Computed values

compound, symmetry, system, experiment, theory, theoretical band-gap energy [eV]
VTa₃N₄O₄, Cm, +3% uniaxial deformation along [010], -, DFT-PBEsol, 1.28
Ta₃Si₃C₅, Cm, ε_biax = +2% in the (001) plane, -, PW91, 0.00
SnSiGe2, I-42d, -3% biaxial strain in the (001) plane, -, SCAN, 0.48
2H-GaP, -, -, "GaP (wurtzite, P63mc): band gap = 2.13 eV (nanostructure, 4 K)", DFT-r2SCAN, 1.74